When rhombohedral RbGeP (No. 160) is calculated with DFT-r2SCAN, the conduction-band effective mass is 0.35 mₑ. We ran optB88-vdW on Cu2Ga3 (P-3m1) (+2.25% uniaxial strain along [0001]) and found that its average DOS within approximately ±0.2 eV of the Fermi level is 0.364 states/eV per atom, its E(ε) − E(0) is 1.388 meV/atom and its uniaxial stress (+ tensile, − compressive) is 1.161 GPa. When MgRh2Ga (Fm-3m) is calculated with DFT-PBEsol, the electrical resistivity at 300 K is 4 micro-ohm cm. We ran DFT-HSE06 on orthorhombic C3Si (No. 51) and found that its softest optical mode frequency at q = 0 (negative if unstable) is 261.9 cm⁻¹. We ran DFT-r2SCAN on KTaO3 (R-3) and found that its formation energy per atom is -2.9 eV/atom. Experimentally, KTaO3 (perovskite, Pm-3m) has a formation enthalpy of -1408 kJ/mol, or -2.919 eV/atom (powder, calorimetry). We ran DFT-HSE06 on Ir2CdGa (P4/mmm) (remark: without LO-TO splitting) and found that its highest optical phonon frequency at Γ is 227 cm⁻¹. When rhombohedral Fe2Ni2Tl (No. 166) is calculated with HSE12s, the atomic volume is 15 Å^3/atom. When rhombohedral Sr2CuGe (No. 160) is calculated with LAK (remark: doubtful: it includes the strain energy of another functional's geometry), the formation energy per atom is -0.4 eV/atom. We ran PET-OMAD-S (machine-learned potential) on monoclinic CsZnInBr4Cl2 (No. 5) and found that its bulk modulus B is 16 GPa. When SiGe5Sb8 (Cc) is calculated with DFT-r2SCAN, the calculated density is 5.174 g/cm^3, the average distance from each atom to its closest neighbor is 2.658 angstrom, the unit-cell parameter a is 11.20 angstrom, the b is 19.52 angstrom, the length of lattice vector c is 8.018 angstrom and the lattice angle β of the conventional cell is 90.36 °. When rhombohedral OsGaCl6 (No. 166) is calculated with PET-OMat-S (machine-learned potential) (remark: not the ground state), the formation energy per atom is -0.9 eV/atom. We ran r²SCAN+D4 on tetragonal InAsS4 (No. 82) and found that its static k value is 9. We ran HISS on trigonal Ir2Ni (No. 164) ([11-20] axis strained uniaxially by +1%) and found that its average DOS within approximately ±0.2 eV of the Fermi level is 0.430 states/eV per atom, its spin polarisation near the Fermi level is 14.20 %, its maximum site-projected spin moment is 1.376 μ_B, its E(ε) − E(0) is 2.270 meV/atom and its uniaxial stress (+ tensile, − compressive) is 5.173 GPa. When rhombohedral Ca2GaAl (No. 160) is calculated with r²SCAN-L (remark: doubtful: it includes the strain energy of another functional's geometry), the formation energy per atom is -0.3 eV/atom. When orthorhombic Cl3F (No. 36) (at p = 4 GPa) is calculated with HSE06+D3, the calculated lowest direct bandgap is 4.334 eV. When orthorhombic VW2C2N (No. 38) is calculated with SOGGA, the formation energy per atom is -0.5 eV/atom. We ran DFT-PBEsol on tetragonal CaRuCoSi2 (No. 119) and found that its softest optical mode frequency at q = 0 (negative if unstable) is 189.3 cm⁻¹, its basal-plane resistivity due to electron-phonon scattering at 300 K is 26.23 micro-ohm cm, its e-ph resistivity at 300 K (I ∥ c) is 17.24 micro-ohm cm, its electron-phonon coupling constant λ is 0.312 and its 300 K electron mean free path is 6.395 nm. We ran DFT-HSE06 on Na2SnCl4F2 (C2/m) and found that its conduction-band effective mass is 0.59 mₑ. When Cr2IrRh (P4/mmm) is calculated with PBEsol+DMFT, the maximum long-time d-shell magnetic moment in the paramagnetic phase is 0.610 μ_B, the instantaneous d-shell moment (maximum over sites) is 2.173 μ_B and the quasiparticle mass renormalization is 1.526. When Na4H2O2BrCl (Pm) (-2% uniaxial strain along [010]) is calculated with r²SCAN+rVV10, the calculated band gap is 4.1 eV. We ran DFT-PBEsol on monoclinic La2HfZrO7 (No. 8) and found that its Voigt–Reuss–Hill shear modulus is 23.75 GPa, its Young's modulus E in the Hill approximation is 66.15 GPa, its maximum zone-centre phonon frequency ω_max of the modelled cell is 778.9 cm⁻¹, its mixing energy relative to La2Zr2O7 and La2Hf2O7 in the C2/m structure is -0.015 meV/atom, its ν (Hill average) is 0.393 and its polycrystalline longitudinal elastic wave velocity vl is 4.904 km s⁻¹. We ran MACE-MPA-0 (machine-learned potential) on hexagonal YZrZn6 (No. 187) (remark: without LO-TO splitting) and found that its highest optical phonon frequency at Γ is 186 cm⁻¹. We ran DFT-r2SCAN on tetragonal Mg2SSe (No. 115) and found that its unit-cell parameter a is 4.100 angstrom, its length of lattice vector c is 5.787 angstrom, its calculated density is 2.725 g/cm^3, its average distance from each atom to its closest neighbor is 2.488 angstrom, its shortest center-to-vertex distance in the S coordination polyhedron is 2.467 angstrom and its maximum first-shell bond length around sulfur is 2.467 angstrom. We ran PBEsol+DMFT on monoclinic Ti2IClBr4 (No. 6) (lattice parameters set to Zr2IClBr4 values) and found that its calculated band gap is 0.0 eV. When tetragonal W2IrCu (No. 139) is calculated with DFT-r2SCAN, the calculated density is 18.01 g/cm^3, the average distance from each atom to its closest neighbor is 2.651 angstrom, the unit-cell parameter a is 3.749 angstrom, the length of lattice vector c is 8.179 angstrom and the mean bond length between the Cu site and its 12 nearest neighbours is 2.733 angstrom. When T′-lanthanum cuprate is calculated with DFT (LDA), the average DOS within approximately ±0.2 eV of the Fermi level is 0.181 states/eV per atom. When Li2MgGeTe4 (I-4) is calculated with PET-MAD-S 1.6 (machine-learned potential), the atomic volume is 31 Å^3/atom. We ran vdW-DF2 on rhombohedral GaIn4As3P2 (No. 160) and found that its calculated band gap is 0.0 eV. When orthorhombic LiNaNb2O6 (No. 25) is calculated with DFT-PBEsol, the unit-cell parameter a is 3.909 angstrom, the b is 7.833 angstrom, the length of lattice vector c is 4.047 angstrom, the calculated density is 4.178 g/cm^3 and the average distance from each atom to its closest neighbor is 1.974 angstrom. When cubic Mg3HgTe4 (No. 215) is calculated with PET-OMAD-S (machine-learned potential), the Voigt–Reuss–Hill shear modulus is 8.61 GPa, the Young's modulus E in the Hill approximation is 24.05 GPa, the elastic tensor component C11 is 45.07 GPa, the elastic tensor component C12 is 35.66 GPa, the elastic tensor component C44 is 12.89 GPa and the ν (Hill average) is 0.397. When monoclinic Cd2Hg3STe4 (No. 8) ([010] axis strained uniaxially by -2.4%) is calculated with DFT-r2SCAN, the softest optical mode frequency at q = 0 (negative if unstable) is 15.35 cm⁻¹. We ran DFT-PBEsol on cubic Cd6ZrO8 (No. 225) (remark: doubtful: the gap is so narrow that the bands may be crossed or inverted) and found that its calculated band gap is 0.1 eV.